* Al<sub>2</sub>GaB<sub>2</sub>As<sub>5</sub> (Imm2, no. 44), -3% uniaxial strain along [100]: DFT-r2SCAN volume 18.6 A^3/atom
* InAlN2 (P3m1): optB88-vdW polycrystalline shear modulus in the Voigt-Reuss-Hill approximation 75.30 GPa, Young's modulus (Voigt–Reuss–Hill average) 193.5 GPa, C<sub>11</sub> 249.3 GPa, C<sub>12</sub> 98.08 GPa, C<sub>13</sub> 83.68 GPa
* Zn<sub>3</sub>S<sub>2</sub>Se (I-4m2, no. 119), -1.5% biaxial strain in the (001) plane: DFT-PBEsol volume 19.9 A^3/atom
* Mn<sub>2</sub>Ta (P6<sub>3</sub>/mmc, no. 194), -1.6% biaxial strain in the (0001) plane: DFT-PBEsol calculated E<sub>g</sub> 0.00 eV
* cubic ZrBaO<sub>3</sub>: PBE0 calculated E<sub>g</sub> 5.30 eV [lab value: band gap 5.33 eV (cubic perovskite)]
* NaCuHfSe3 (Pnma), +2.4% uniaxial strain along [001]: DFT-PBEsol volume 21.8 A^3/atom [lab value: unstrained NaCuHfSe3 (Pnma): volume 22.00 Å³/atom (diffraction)]
* ScAlGa2N4 (Pm): PET-OMat-S+D3(BJ) (machine-learned potential) minimum optical phonon frequency ω<sub>min</sub> at the Γ point (imaginary modes negative) 140.1 cm-1
* Sn<sub>2</sub>CGe (R3m, no. 160), +1% uniaxial strain along [1-100]: DFT-r2SCAN density of states within about 0.2 eV of the Fermi energy 0.158 states/eV per atom, average Fermi velocity 4.408 10⁵ m/s
* Al2SeS (P3m1), +3% biaxial strain in the (0001) plane: PET-OMAD-S+D3(BJ) (machine-learned potential) E(ε) − E(0) 13.55 meV per atom, average in-plane normal stress (+ tensile, − compressive) 3.167 GPa
* ordered Ga<sub>0.25</sub>Al<sub>0.75</sub>N (Cm, no. 8), -2.25% biaxial strain in the (001) plane: HSE06@PBE calculated E<sub>g</sub> 5.05 eV [lab value: Ga0.25Al0.75N (alloy, wurtzite, P63mc): band gap 5.25 eV (film, 300 K, deep-UV photoluminescence)]
* TiNb (Cmmm): SevenNet-l3i5 (machine-learned potential) volume 17.7 A^3/atom
* ordered In<sub>0.25</sub>Ga<sub>0.75</sub>As<sub>0.5</sub>Sb<sub>0.5</sub> (Cmm2, no. 35), +1% biaxial strain in the (001) plane: PBE+D3 E(ε) − E(0) 1.428 meV per atom, average in-plane normal stress (+ tensile, − compressive) 0.757 GPa
* Al<sub>4</sub>GaScN<sub>6</sub> (Cm, no. 8): DFT-PBEsol (remark: doubtful) harmonic mean of the directional hole effective masses 2.210 mₑ
* HAlO2 (Pmn21): r2SCAN+D3(BJ) calculated E<sub>g</sub> 6.83 eV
* AlGa<sub>2</sub>N<sub>3</sub> (Immm, no. 71), -3% uniaxial strain along [100]: DFT (LDA) E(ε) − E(0) 12.51 meV per atom, uniaxial tensile stress (negative in compression) -15.49 GPa
* CoCs<sub>3</sub>Br<sub>5</sub> (I4/mcm, no. 140), spins alternating (101) planes: PBEsol+U (remark: doubtful: it includes the strain energy of another functional's geometry) E − E(FM start) -0.13 meV per Co atom